First-principles data

BaPdCuGa in R3m, +1.5% (0001) biaxial strain; AM05; atomic volume: 23.3 A^3/atom
ordered YInSe₂.₅S₀.₅ in Cm; PET-OMAD-S+D3(BJ) (machine-learned potential); atomic volume: 26.3 A^3/atom
YOBr in P4/nmm; DFT (PBEsol); atomic volume: 20.3 A^3/atom
ordered Cd₂Ta₀.₅Nb₀.₅N₃ in C2; DFT (PBEsol); atomic volume: 14.6 A^3/atom
TiV₂SiC₄ in P3m1; DFT (PBEsol); atomic volume: 11.3 A^3/atom
ordered Sn₀.₄Si₀.₁Ge₀.₅ in Imm2; MACE-MPA-0 (machine-learned potential); atomic volume: 27.4 A^3/atom
La₃Sb₂S in P3̄m1; r2SCAN+SOC; atomic volume: 31.9 A^3/atom
YSc₂GaN₄ in Pmm2; r2SCAN meta-GGA; atomic volume: 14.5 A^3/atom
VMnGa2 in F-43m; MACE-MPA-0 (machine-learned potential); atomic volume: 13.6 A^3/atom
ordered In₀.₄Al₀.₆P₀.₈As₀.₂ in R3m; DFT-LDA; atomic volume: 22.4 A^3/atom
ordered Ge₀.₆₂₅Sn₀.₃₇₅ in R3m; SevenNet-l3i5 (machine-learned potential); atomic volume: 27.8 A^3/atom
double perovskite barium calcium tungstate in Fm3̄m; optB88-vdW; atomic volume: 15.1 A^3/atom; vs experimental value: Ba2CaWO6 (I4/m): volume = 14.81 Å³/atom (diffraction)
TiPdB in P3̄m1; DFT (PBEsol); atomic volume: 11.9 A^3/atom
TaPtAl in F-43m; DFT-LDA; atomic volume: 17.7 A^3/atom
ordered Mg₀.₂₅Hg₀.₇₅O in Cmmm; DFT (PBEsol); atomic volume: 13.3 A^3/atom
Cd₂Al₂Se₅ in P3̄m1; DFT-LDA; atomic volume: 23.6 A^3/atom